We ran HSE06 on BaSr₂SiO₅ (space group I4/mcm) and found that its calculated smallest direct band-gap energy E_g,dir is 5.45 eV, its ρ_calc is 5.22 g/cm3 and its decomposition energy (negative if stable) is 10 meV/atom.

We ran r2SCAN on Sc₇Zr₁₁HgB₃₄Bi (space group P3m1) and found that its total magnetic moment per atom is 0.00 μB/atom.

We ran OFR2 on Fe₂CoRu (space group Fm3̄m) and found that its total magnetic moment per atom is 2.19 μB/atom.

When Ti3B4F2 (space group P-3m1) is calculated with r2SCAN, the mean atomic volume is 9.8 Å³ per atom.

When Cs₄Sn₄Ge₅ (space group I4mm) is calculated with r2SCAN+rVV10, the K_0 is 13 GPa.

When double perovskite Ba2MgWO6 (space group Fm-3m) is calculated with r2SCAN, the calculated E_gap is 3.32 eV.

When WSeS (space group P6̄m2) is calculated with HSE06+D3, the calculated smallest direct band-gap energy E_g,dir is 1.50 eV, the calculated band gap with SOC is 1.14 eV, the ρ_calc is 9.17 g/cm3 and the decomposition energy (negative if stable) is 12 meV/atom. When WSeS (P3m1) is measured, the optical gap is 1.84 eV (film, 1 layer, photoluminescence band centre). When WSeS (alloy, P63/mmc) is measured, the optical gap is 1.77 eV (1 layer, micro-photoluminescence peak).

When the (100) surface of Lu5CdSc5SiO18 (space group Pc) is calculated with r2SCAN, the specific surface energy is 1.29 J/m^2.

We ran r2SCAN on Tl₂HfO₃ (space group Pnma) and found that its ρ_calc is 9.90 g/cm3, its decomposition energy (negative if stable) is 8 meV/atom and its cohesion energy is 5.40 eV atom⁻¹.

We ran r2SCAN on NiMoN₂ (space group P6₃/mmc) and found that its modulus of rigidity (G) is 157 GPa and its Young modulus is 398 GPa.

We ran r2SCAN+rVV10 on LaB₉ (space group P3̄m1) and found that its total magnetic moment per atom is 0.00 μB/atom.

We ran r2SCAN on Li₂PbO₂ (space group I4/mmm) and found that its calculated E_gap is 2.13 eV.

We ran HSE06 on InBO₃ (space group P6₃22) and found that its calculated smallest direct band-gap energy E_g,dir is 5.14 eV, its calculated band gap with SOC is 4.25 eV, its ρ_calc is 5.43 g/cm3 and its decomposition energy (negative if stable) is 47 meV/atom. In the lab, InBO3 (calcite type, R-3c) shows a band gap of 5.3 eV (powder).

We ran HSE06 on Mg₅CdO₆ (space group C2/m) and found that its calculated smallest direct band-gap energy E_g,dir is 5.01 eV.

We ran HSEsol on Ag3In4O8 (space group R-3m) and found that its ρ_calc is 6.64 g/cm3 and its decomposition energy (negative if stable) is 135 meV/atom.

We ran r2SCAN+D4 on Pt₃AuBi₅Te₃ (space group P3m1) and found that its enthalpy of formation is -0.27 eV atom⁻¹.